Calculated properties

We ran r²SCAN on CuPt-ordered InAs0.5P0.5 and found that its E_f is -0.38 eV atom⁻¹.
When tetragonal ordered Hf0.5Zr0.5O2 [I4_1/a, No. 88] is calculated with r²SCAN, the volume per atom is 11.2 Å^3/atom.
We ran r2SCAN+rVV10 on monoclinic Y3O4HSe(001) [C2, No. 5] and found that its semilocal electron affinity χ = E_vac − EC is -0.15 eV and its VBM depth below vacuum (semi-local functional) is 2.34 eV.
We ran G0W0 with spin-orbit coupling on In3AsSe3 [Pmn21] and found that its calculated energy band gap is 1.20 eV.
We ran r2SCAN, with faces that a learned potential relaxed and DFT didn't on VRuSi [Pnma] (face: (1 1 2)) and found that its E_form of a 5 nm particle from MLFF-relaxed slabs not re-relaxed in DFT is -0.286 eV atom⁻¹.
We ran r²SCAN on CsCl-type CuSc (spin-paired calculation) and found that its volume per atom is 16.9 Å^3/atom. In experiments on CuSc (Pm-3m), the volume is 17.26 Å³/atom (diffraction).
We ran r2SCAN+U on tetragonal vanadia [P4_1, No. 76] and found that its total magnetic moment per atom is 0.00 μB per atom.
We ran r2SCAN+rVV10 on a neutral V_Se center in hexagonal AgBa2AsSe [P6_3/mmc, No. 194] (in the selenium-rich limit) and found that its energy of formation is 5.01 eV.
We ran r²SCAN on BiSb3O6 [Pnma] and found that its E_f is -1.37 eV atom⁻¹.
When hexagonal Mo3Zr2C5 [P-6m2, No. 187] is calculated with LDA, the E_f is -0.50 eV atom⁻¹.
When rhombohedral magnesium hafnate [R3c, No. 161] is calculated with a search for surface states (r2SCAN) (remark: may differ on a face or cut of like energy), the calculated combined extension of occupied and unoccupied surface states into the gap is 1.68 eV, the calculated intrusion of filled surface bands into the bulk gap is 0.84 eV and the calculated extent of unoccupied surface states into the band gap is 0.84 eV.
We ran r²SCAN on 2H-molybdenum(IV) telluride and found that its ion-clamped dielectric constant (r²SCAN) is 15.45. When MoTe2 (P63/mmc) is measured, the electronic permittivity is 8.4 (2H, along c, from reflectance at 1.6 um, at liquid-nitrogen temperature).
When tetragonal Bi3Au2La5Sb2(001) [I4/mmm, No. 139] is calculated with r²SCAN (remark: on the LaSb side of (001), next to Au and La), the r2SCAN energy of H2 fragments coadsorbed on neighboring sites is 0.60 eV.
When orthorhombic PbVTa2HfB4 [Immm, No. 71] is calculated with r²SCAN, the weighted surface energy γ̄ (Wulff shape) is 0.47 J/m², the percentage area of the main crystallographic form in the equilibrium habit is 87 %, the flatness of the equilibrium crystal habit is 11.63, the elongation of the Wulff polyhedron is 1.2 and the sphericity of the equilibrium crystal shape is 0.39.
We ran LDA on orthorhombic permanganate of potash [Pnma, No. 62] (compare: mixture) and found that its DFT-LDA bandgap Eg is 1.86 eV.
When emplectite CuBiS2 is calculated with PBEsol, the mass per unit volume is 6.60 g cm⁻³ and the energy above the convex hull of competing phases is -1 meV/atom. Measurements on it find a density of 6.38 g/cm³ (emplectite).